First-principles data

r²SCAN+U run on K₂PaV₂O₇ [C2/m] finished: heat of formation = -2.8 eV per atom
r²SCAN run on Ra2GdNbO6 [Fm-3m] finished: n-type DOS effective mass = 1.8 m₀, electron effective density of states (Nc) at 300 K = 6.2e+19 per cm³, separation between the lowest conduction band and the next one of the same spin = 0.00 eV, energy offset to the CBM of the other spin channel = 0.15 eV, hole effective mass m_h* = 1.4 m₀, valence-band density-of-states effective mass = 3.4 m₀
r²SCAN+U run on CdVF₆ [P-1] finished: elastic constant C44 = 27.5 GPa, elastic constant C55 = 30.1 GPa, elastic constant C66 = 14.2 GPa, elastic constant C14 = -13.2 GPa, elastic constant C15 = 11.9 GPa, elastic constant C16 = -2.3 GPa
r²SCAN run on Zr₂SnSb₂ [P4/mbm] finished: average Bader volume of Zr = 15.9 Å3, average Bader volume of Sn = 28.6 Å3, average Bader volume of Sb = 29.9 Å3
HSE06 run on Ra2FeTaO6 [Fm-3m] finished: maximum absolute site-projected moment within Fe spheres = 4.11 μB
r²SCAN run on MgPd₅Cu₄ [P4/mmm] finished: heat of formation = -0.3 eV per atom
r²SCAN run on VPd6Ag3 [P21/m] finished: number of 3d electrons per vanadium atom in filled states = 3.6, barycentre of the filled part of the V 3d band referenced to the Fermi energy = -2.25 eV, number of 4d electrons per palladium atom in filled states = 9.4, barycentre of the filled part of the Pd 4d band referenced to the Fermi energy = -2.65 eV, number of 4d electrons per silver atom in filled states = 9.8, barycentre of the filled part of the Ag 4d band referenced to the Fermi energy = -4.38 eV
r²SCAN+rVV10 run on Y₆BiTe₅ [C2/m] finished: average Bader volume of Y = 17.3 Å3, average Bader volume of Bi = 43.1 Å3, average Bader volume of Te = 40.9 Å3
r²SCAN+rVV10 run on Pa₂NiBi₄ [P-4m2] finished: unsigned on-site spin magnetic moment (Pa, w/ SOC) = 0.39 μB
r²SCAN run on ThGa₂ [I4₁/amd] finished: number of 6d electrons per thorium atom in filled states = 2.8, barycentre of the filled part of the Th 6d band referenced to the Fermi energy = -2.30 eV, number of 5f electrons per thorium atom in filled states = 0.4, barycentre of the filled part of the Th 5f band referenced to the Fermi energy = -1.82 eV, number of 4s electrons per gallium atom in filled states = 0.9, barycentre of the filled part of the Ga 4s band referenced to the Fermi energy = -7.37 eV
r²SCAN run on Lu2SiO5 [P21/c] finished: linear pressure coefficient of E_g = 48.1 meV/GPa, calculated bandgap volume deformation potential α_V = -5.09 eV, bulk modulus = 106 GPa; vs measured: Lu2SiO5 (C2/c): bulk modulus = 113 GPa (polycrystal, 295 K, impulse excitation)
r²SCAN run on Zr₁₁Fe₄Zn₉ [Cmmm] finished: heat of formation = -0.2 eV per atom